First-principles data

According to PBEsol, strontium disilicide [P6_3mc, no. 186] (at the lattice parameters of BaSi2) (remark: doubtful) has a ρ(300 K) of 37.2 μΩ-cm.
At the PET-MAD-S 1.6 (machine-learned potential) level, HfNbS2Te2 [P3m1, no. 156] (remark: doubtful: it includes the strain energy of another functional's geometry) shows a ΔEf of -1.10 eV/atom.
According to r2SCAN+SOC, ZrV2N3 [P4/nmm, no. 129] (at the lattice parameters of ZrTi2N3) has a near-Fermi-level density of states (DOS, window half-width ≈ 0.4 eV) of 0.737 states/eV per atom.
At the LDA level, Zn2Ga2Sn2Sb5P [C2, no. 5] (remark: doubtful: it includes the strain energy of another functional's geometry) shows a ΔEf of -0.02 eV/atom.
According to PBEsol, Ba2ScO3Cl [P4/nmm, no. 129] has a ΔEf of -3.10 eV/atom.
At the HISS level, CoPdNi4 [Cmmm] (remark: doubtful: the cell isn't fully relaxed) shows an atomic volume of 12.9 A^3/atom.
At the PET-OMAD-S (machine-learned potential) level, AlZr2Au3 [P4/mmm, no. 123] (remark: without LO-TO splitting) shows a highest optical phonon frequency at Γ of 249 cm^-1.
At the r2SCAN+D3(BJ) level, FeTaTe3 [P2_1/m, no. 11] shows a magnetic moment per atom of 0.46 μ_B/atom.
According to LDA, 2H-silver (biaxially strained by +2% in the (11-20) plane) has a minimum optical phonon frequency ω_min at the Γ point (imaginary modes negative) of 59.95 cm^-1.
At the PBEsol level, ordered In0.75Ga0.25As [P-4m2, no. 115] shows an atomic volume of 26.8 A^3/atom.
At the PET-OMat-S+D3(BJ) (machine-learned potential) level, Ga2AlTe3 [C2/m, no. 12] (+2.4% uniaxial deformation along [010]) shows a minimum optical phonon frequency ω_min at the Γ point (imaginary modes negative) of 37.45 cm^-1.
According to PET-OMAD-S (machine-learned potential), AgPtPd2 [P4/mmm] has a ΔEf of 0.00 eV/atom.
According to PBEsol, Mg2Ru2P [P4/mbm, no. 127] has a near-Fermi-level density of states (DOS, window half-width ≈ 0.2 eV) of 0.322 states/eV per atom, a Voigt–Reuss–Hill shear modulus of 62.79 GPa, an aggregate Young's modulus Y (VRH) of 164.4 GPa, a single-crystal elastic constant C11 of 275.8 GPa, a single-crystal elastic constant C12 of 192.3 GPa and a single-crystal elastic constant C13 of 61.08 GPa.
At the WC level, BeZnS2 [P3m1] (-1% uniaxial strain along [1-100]) shows an atomic volume of 16.6 A^3/atom.
At the rev-vdW-DF2 level, ordered Hf0.5Ti0.5O2 [I4_1md, no. 109] (+3.6% uniaxial deformation along [001]) shows a theoretical band gap of 2.24 eV. In experiments on Hf0.5Ti0.5O2 (orthorhombic, Pbcn), the optical gap is 3.42 eV (film, as deposited, indirect allowed transition, XPS Hf:Ti 0.48:0.52, optical absorption).
According to CHGNet 0.3.0 (machine-learned potential), NbPt2 [Immm, no. 71] (+1% uniaxial deformation along [010]) (remark: doubtful: it relaxed to a cell whose proportions differ from the given one's by over 8%) has an atomic volume of 16.3 A^3/atom. Measurements on unstrained NbPt2 (Immm) find a volume of 15.60 Å³/atom (diffraction).